HSE06 predicts that the (100) surface plane of tetragonal CaZrP (P4/nmm, #129) (10.2 Å film) has a work function of 3.5 eV.
GGA-PBEsol predicts that a Cd(Pd) center in cubic Fe12PtPd3 (Im-3m, #229) (1 in 6) has a lattice constant a of 7.359 Å, a mean distance from the doped site to its 12 nearest neighbours of 2.630 Å and a change in volume per atom of 0.547 %.
r²SCAN predicts that zircon-type EuCrO4 has a volume of 14 Å³/atom. Experiment gives it a volume of 13.76 Å³/atom (diffraction).
r²SCAN gives the (110) surface of UAs (Pm-3m) (14.6 Å film) (remark: doubtful: it includes the strain energy of another functional's geometry) a surface energy of 0.9 J/m2.
r²SCAN gives an O(N) center (next to 6 Ta) in trigonal TaNbN2 (P-3m1, #164) (4.17% O) a density of states within about 0.4 eV of the Fermi level of 0.282 states/eV per atom.
r²SCAN gives monoclinic WGeAs (C2/m, #12) a volume of 17 Å³/atom.
r²SCAN predicts that the (100) surface plane of tetragonal Ba2InO4 (I4/mmm, #139) (10.5 Å film) has a work function of 4.7 eV.
GGA-PBEsol gives tetragonal Ti5InGa2 (I4/mcm, #140) a density of states within about 0.4 eV of the Fermi level of 1.271 states/eV per atom.